## TiPaN3 (Pnma, no. 62)
HSE results
theoretical min. direct gap: 1.06 eV

## AlZn4SbTe4 (I-4, no. 82)
HSE results
theoretical min. direct gap: 2.02 eV

## Au3KPo2 (P-3m1, no. 164)
HSE results
theoretical bandgap energy: 1.1 eV

## Pt2SeCl2 (Imm2, no. 44)
r2SCAN+rVV10 results
ρ: 8.12 g/cc
decomposition energy (negative if stable): 220 meV atom⁻¹
cohesive energy (E_coh): 3.81 eV atom⁻¹
electronic DOS g(EF): 0.53 per eV per atom

## AgCu(CN)2 (R-3m)
r2SCAN+rVV10 results
total magnetic moment per atom: 0.0 μB per atom

## PbFCl-type BaBrF
an optimally tuned hybrid with spin-orbit coupling results
theoretical bandgap energy: 7.6 eV
measured: optical gap 7.6 eV (excitation spectrum threshold)

## Rh9Lu2B6 (P6/mmm, no. 191)
r²SCAN results
ρ: 9.84 g/cc
decomposition energy (negative if stable): 1 meV atom⁻¹
cohesive energy (E_coh): 6.25 eV atom⁻¹
electronic DOS g(EF): 0.17 per eV per atom

## KSi2N3 (Imm2, no. 44)
r2SCAN+rVV10 results
atomic volume: 11 Å³/atom

## scheelite-type NdAsO4
r²SCAN results
formation enthalpy: -2.6 eV atom⁻¹

## GdO2H (R-3m, no. 166)
r2SCAN+rVV10 results
formation enthalpy: -2.8 eV atom⁻¹

## Ba2CoAsO6 (R-3m)
r²SCAN results
remark: the magnetic order is undecided
largest atomic magnetic moment: 2.67 μ_B
magnetic polarization J: 0.04 T
abs((N_↑ − N_↓)/(N_↑ + N_↓)) at EF: 48 %
ferromagnetic stabilization energy relative to the lowest competing magnetic order: -5 meV per magnetic atom

## anticotunnite Rb2S
r2SCAN+rVV10 results
atomic volume: 34 Å³/atom
measured: Rb2S (Fm-3m): volume 37.31 Å³/atom (diffraction)